CsCl-type CsBr / GGA-PBEsol (remark: without LO-TO splitting) / highest zone-center phonon frequency: 69 cm⁻¹ [lab value: highest zone-centre phonon = 76.39 cm⁻¹ (measured phonon dispersion)]
YAG (Y3Al5O12) (space group Ia-3d), on the r2SCAN structure / r2SCAN with independent particles and HSE06's gap, where absorption reaches 1 per μm / computed optical gap: 6.82 eV [lab value: optical gap = 6.4 eV (garnet, single crystal)]
Cs2AgSbCl6 double perovskite (space group Fm-3m, #225) / GGA-PBEsol / lattice constant a: 10.573 Å [lab value: a = 10.713 Å (powder X-ray diffraction)]
kieserite-type FeSO4·H2O / r2SCANh / formation energy: -1.43 eV per atom [lab value: formation enthalpy = -297.3 kcal/mol for FeSO4(H2O) (szomolnokite)]
hexagonal WB4 (space group P63/mmc, #194) / r2SCAN+D4 / elastic constant C33: 1032 GPa / elastic constant C44: 180 GPa / elastic constant C66: 234 GPa
chalcopyrite-type ZnGeP2 / PBE+D3 (remark: of the electrons alone, at long wavelengths) / refractive index: 3.45 / birefringence: 0.0444 [lab value: refractive index = 3.09 (chalcopyrite), size of the birefringence = 0.039 (single crystal, positive uniaxial)]
rock-salt EuSe (space group Fm-3m) / RPBE / net magnetic moment: 3.50 μB per atom [lab value: saturation moment per atom = 3.5 μB (rock salt, 0 K, saturation magnetisation)]
orthorhombic Mo2C / r2SCAN+D4 / volume: 12.3 Å³ per atom
delta-MoN (space group P63mc) / rVV10 / elastic constant C33: 673 GPa / elastic constant C44: 236 GPa / elastic constant C66: 161 GPa
orthorhombic As2O5 / RPBE / formation energy: -0.88 eV per atom [lab value: formation enthalpy = -924.9 kJ/mol (orthorhombic, 298.15 K)]
tetragonal Bi2O2Se (space group I4/mmm, #139) / rev-vdW-DF2 / computed least direct gap: 1.37 eV
NaAsSe2 (space group Pbca) / OFR2 / computed least direct gap: 1.16 eV [lab value: NaAsSe2 (gamma, monoclinic Pc): band gap = 1.87 eV (powder, 300 K, diffuse reflectance)]
rock-salt HfN / r²SCAN / isotropic shear modulus: 164 GPa / isotropic Young's modulus: 413 GPa / isotropic Poisson's ratio: 0.257 / elastic constant C11: 610 GPa / elastic constant C12: 120 GPa / elastic constant C13: 120 GPa [lab value: shear modulus = 174 GPa (rock salt), Young's modulus = 464 GPa (NaCl type), Poisson's ratio = 0.28 (sound velocity), C11 = 679 GPa (295 K, neutron scattering), C12 = 119 GPa (rock salt)]
C15 GdFe2 / RPBE / net magnetic moment: 1.13 μB per atom [lab value: saturation moment per atom = 1.13 μB (MgCu2 type)]
orthorhombic EuMnO3 (space group Pnma, #62) / PBE+U / volume: 11.9 Å³ per atom [lab value: volume = 11.67 Å³/atom (diffraction)]
zircon ErVO4 / vdW-DF-cx / elastic constant C33: 322 GPa / elastic constant C44: 47.7 GPa / elastic constant C66: 19.1 GPa [lab value: C33 = 313 GPa (Brillouin scattering), C44 = 50.1 GPa (Brillouin scattering), C66 = 17.7 GPa (Brillouin scattering)]
cubic GaSb / GGA-PBEsol / volume: 28.6 Å³ per atom
alpha-Fe2O3 / PBE+D3 / lattice constant a: 4.983 Å / lattice constant c: 13.782 Å [lab value: a = 5.035 Å (hematite)]
AlB2-type YSi2 / r2SCAN+D3 / volume: 18.8 Å³ per atom [lab value: volume = 17.71 Å³/atom (diffraction)]
RhAs3 (space group Im-3) / r2SCAN0 / bulk modulus: 144 GPa [lab value: bulk modulus = 130 GPa (skutterudite)]
cubic SrTiO3 (space group Pm-3m) / MS2 / volume: 11.9 Å³ per atom [lab value: volume = 11.85 Å³/atom (diffraction)]
calcite-type FeCO3 / HSEsol / formation energy: -1.60 eV per atom [lab value: formation enthalpy = -740.6 kJ/mol (298 K)]
L12 PdCu3 (space group Pm-3m), on the r2SCAN structure / RPA / formation energy: -0.14 eV per atom
hexagonal Sc5Ge3 (space group P63/mcm, #193) / r²SCAN / volume: 20.2 Å³ per atom